First-principles data

Mg2Cl3Br [P-6m2] | GGA-PBE | lowest optical phonon at the zone centre (negative if imaginary) 47.60 cm⁻¹ | mean electronic relative permittivity 2.804
Pb$_{2}$SnTiS$_{6}$ [Amm2, #38] | PET-OMat-S (machine-learned potential) | formation energy -0.59 eV per atom
SiSb2 [Pa-3] | PBE+D3 | lowest optical phonon at the zone centre (negative if imaginary) 56.82 cm⁻¹
Ga2BAs3 [P3m1] | HSE | calculated smallest direct gap 0.765 eV
GaSc3O6 [R-3], at 12 GPa | GGA-PBE | calculated band gap 4.31 eV
In$_{2}$O$_{3}$ [C2/m, #12] | r2SCAN+D4 | calculated band gap 1.24 eV; vs measured: In2O3 (cubic bixbyite, Ia-3): band gap = 2.7 eV (single crystal, photoemission)
RuFe [R$\bar{3}$m, #166] | GGA-PBEsol (remark: not the ground state; doubtful: it includes the strain energy of another functional's geometry) | formation energy 0.19 eV per atom
willemite-II Si$_{3}$N$_{4}$, +2% (001) biaxial strain | GFN1-xTB (tight binding) | energy relative to the unstrained cell 7.732 meV/atom | mean in-plane stress, positive in tension 5.916 GPa